PW91 predicts that InAl₂NP₂ in I-4m2 has a theoretical band gap of 0.28 eV. HSE predicts that ordered Ba₀.₅Sr₀.₅F₂ in P4/mmm (+2% biaxial (100) strain at constant perpendicular cell length) has a theoretical band gap of 8.25 eV. DFT-LDA gives WMoC₂O₂ in Cm a theoretical band gap of 0.00 eV. HSE predicts that Bi₂FeAlO₆ in Pmm2 ((001) biaxial strain, ε = +2%) (remark: not the ground state) has a theoretical band gap of 3.03 eV. MS2 gives Ru₂Co₂Cu₃Al₇ in P4mm (pressurized to 12 GPa) a theoretical band gap of 0.00 eV. rev-vdW-DF2 predicts that BiAlSb2Te6 in R3m (+2.4% biaxial strain in the (0001) plane, other dimensions held) (remark: doubtful: the gap is so narrow that the bands may be crossed or inverted) has a theoretical band gap of 0.04 eV. GGA-PBE predicts that TaNbN2 in P321 (+0.75% uniaxial strain along [1-100]) has a theoretical band gap of 0.00 eV. PBEsol0 gives ordered Mg₀.₂₅Zn₀.₇₅O in P3m1 (+3% strain applied along the [0001] axis) a theoretical band gap of 3.45 eV. In experiments on Mg0.25Zn0.75O (alloy, P63mc), the band gap is 3.83 eV (film, optical absorption).